First-principles data

When Bi<sub>3</sub>In<sub>4</sub> (R-3, No. 148) is calculated with r²SCAN+rVV10, the formation enthalpy is 0.03 eV atom⁻¹.
When MgV2O4 (Pbcm) is calculated with r²SCAN+U, the formation enthalpy is -2.64 eV atom⁻¹.
We ran DFT (r2SCAN) on CuPt<sub>3</sub>Pd<sub>6</sub> (P2<sub>1</sub>/m, No. 11) and found that its formation enthalpy is -0.04 eV atom⁻¹.
We ran r²SCAN+U on lithium cuprate (Immm, No. 71) and found that its formation enthalpy is -1.61 eV atom⁻¹. Measurements on it find a formation enthalpy of -778.2 kJ/mol (powder, 298 K, oxide melt drop solution calorimetry).
We ran DFT (r2SCAN) on Ga<sub>15</sub>In<sub>2</sub>Mg<sub>2</sub> (R-3m, No. 166) and found that its formation enthalpy is 0.07 eV atom⁻¹.
We ran r²SCAN+rVV10 on TiCuBi<sub>2</sub>S<sub>5</sub> (Cmc2<sub>1</sub>, No. 36) and found that its formation enthalpy is -0.69 eV atom⁻¹.
We ran DFT (r2SCAN) on Ce2AgS4 (Fdd2, no. 43) and found that its formation enthalpy is -1.79 eV atom⁻¹.
We ran DFT (r2SCAN) on InAu<sub>2</sub>La<sub>8</sub> (C2/m, No. 12) and found that its formation enthalpy is -0.39 eV atom⁻¹.
We ran r²SCAN+rVV10 on Ga<sub>4</sub>AuSe<sub>7</sub> (Pmn2<sub>1</sub>, No. 31) and found that its formation enthalpy is -0.47 eV atom⁻¹.
We ran DFT (r2SCAN) on Ga<sub>6</sub>AuAc (P4/mmm, No. 123) and found that its formation enthalpy is -0.47 eV atom⁻¹.
When Ni2Ga2Si (P-3m1) is calculated with DFT (r2SCAN), the formation enthalpy is -0.40 eV atom⁻¹.
When Ti2Nb8Mo (C2/m) is calculated with DFT (r2SCAN), the formation enthalpy is -0.01 eV atom⁻¹.